DFT results

| Compound | Symmetry | Case | Functional | Computed electronic band gap [eV] | measured |
|---|---|---|---|---|---|
| SrAg2Se2 | R-3m | - | HSE06 | 0.91 | - |
| AlSiS | R3̄m | (0001) plane strained biaxially by -0.75% | HLE17 | 1.71 | - |
| Ni3Sn | P63/mmc | +2.4% uniaxial strain along [1-100], other dimensions held | HSE06 | 0.00 | unstrained Ni3Sn (P63/mmc): band gap = 0 eV (metallic, no gap) |
| MgZnTe₂ | P4̄m2 | (001) plane strained biaxially by -1.5% | HSE06 | 2.63 | - |